Simulation summary

Q: What does BEEF-vdW give for a cadmium-on-zinc substitution (CdZn) (site 2 of 4) in Zn$_8$S$_7$Se in P$\bar{4}$m2 (doped with 6.25% cadmium)?
A: The calculated widest DOS gap near the Fermi level E$_F$ is 1.736 eV and the calculated HOMO-LUMO energy gap ΔE$_{HL}$ is 1.736 eV.

Task: estimate the HISS result for Al$_4$P$_3$As in P$\bar{4}$m2.
Answer: calculated widest DOS gap near the Fermi level E$_F$ 2.372 eV and calculated HOMO-LUMO energy gap ΔE$_{HL}$ 2.372 eV

Q: What does DFT-HSE06 give for a neutral S vacancy (site 5 of 10) in KTaS5 in P21/c (56-atom cell)?
A: The calculated widest DOS gap near the Fermi level E$_F$ is 1.997 eV and the calculated HOMO-LUMO energy gap ΔE$_{HL}$ is 1.997 eV.

Q: What does DFT-HSE06 give for Ga$_2$In$_2$PAs$_3$ in Pm?
A: The calculated widest DOS gap near the Fermi level E$_F$ is 0.869 eV and the calculated HOMO-LUMO energy gap ΔE$_{HL}$ is 0.869 eV.

In the lab, undoped SnSrO3 (perovskite, Pnma) shows an optical gap of 4.06 eV.
Task: estimate the DFT (LDA) result for a sulfur-on-oxygen substitution (SO) (3-fold site) in SnSrO$_3$ in Imma (doped with 16.7% sulfur).
Answer: calculated widest DOS gap near the Fermi level E$_F$ 1.212 eV and calculated HOMO-LUMO energy gap ΔE$_{HL}$ 1.212 eV

Q: What does DFT-HSE06 give for a neutral vacancy on the magnesium sublattice (VMg) in AgMgCsS$_2$ in Cmme (30-atom supercell)?
A: The calculated widest DOS gap near the Fermi level E$_F$ is 2.909 eV, the calculated HOMO-LUMO energy gap ΔE$_{HL}$ is 0.000 eV and the maximum site-projected spin moment is 0.373 μ_B.

Task: estimate the evGW0@r2SCAN result for Zn$_3$MgSi$_2$O$_8$ in Imm2.
Answer: calculated widest DOS gap near the Fermi level E$_F$ 5.190 eV and calculated HOMO-LUMO energy gap ΔE$_{HL}$ 5.190 eV

Task: estimate the DFT-PBEsol result for a chromium-on-silicon substitution (CrSi) in Ag$_4$SiO$_4$ in P4$_2$/n (1 of 4 replaced) (remark: doubtful).
Answer: calculated widest DOS gap near the Fermi level E$_F$ 0.425 eV

Q: What does DFT-HSE06 give for Al$_5$Ga$_3$N$_4$P$_4$ in Pm (remark: doubtful)?
A: The calculated widest DOS gap near the Fermi level E$_F$ is 0.561 eV.

In the lab, In2Ge2O7 (C2/m) shows a band gap of 4.43 eV.
Task: estimate the WC result for monoclinic In$_2$Ge$_2$O$_7$.
Answer: calculated widest DOS gap near the Fermi level E$_F$ 1.922 eV and calculated HOMO-LUMO energy gap ΔE$_{HL}$ 1.922 eV

Q: What does PBEsol0 give for neutral oxygen in an interstitial position ($\mathrm{O_{i}}$) in AuAg$_3$S$_2$ in C2/c (24-atom supercell)?
A: The calculated widest DOS gap near the Fermi level E$_F$ is 2.303 eV and the calculated HOMO-LUMO energy gap ΔE$_{HL}$ is 2.303 eV.

Experiment gives undoped InSe (γ, R3m) a band gap of 1.25 eV (single crystal, 298 K, PL peak energy, exfoliated multilayer flake about 20 nm thick, photoluminescence).
Task: estimate the HSE06+D3(BJ) result for a lithium-on-indium substitution (LiIn) (site 2 of 2) in gamma-InSe (1 of 14 replaced) (remark: doubtful: the step to a band edge, which was taken from another method's bands, may not hold here).
Answer: calculated widest DOS gap near the Fermi level E$_F$ 0.243 eV

Q: What does DFT-HSE06 give for Lu substituting for Sr in SrCuAs in I41md (1 in 10)?
A: The calculated widest DOS gap near the Fermi level E$_F$ is 0.406 eV and the calculated HOMO-LUMO energy gap ΔE$_{HL}$ is 0.000 eV.

Task: estimate the r2SCAN+D3(BJ) result for a titanium-on-tin substitution (TiSn) in PtSnHfS$_6$ in P3m1 (1 of 4 replaced).
Answer: calculated widest DOS gap near the Fermi level E$_F$ 0.352 eV and calculated HOMO-LUMO energy gap ΔE$_{HL}$ 0.352 eV

When Sc2O3 (Ia-3) is measured, the band gap is 6.3 eV.
Task: estimate the AK13 result for B-type Sc$_2$O$_3$.
Answer: calculated widest DOS gap near the Fermi level E$_F$ 4.245 eV and calculated HOMO-LUMO energy gap ΔE$_{HL}$ 4.245 eV

Q: What does r2SCAN0 give for a neutral vacancy on the strontium sublattice (VSr) in CdSrCs$_2$Cl$_6$ in Fm$\bar{3}$m (40-atom supercell)?
A: The calculated widest DOS gap near the Fermi level E$_F$ is 5.341 eV, the cell spin magnetic moment is 2 μ_B and the maximum site-projected spin moment is 0.193 μ_B.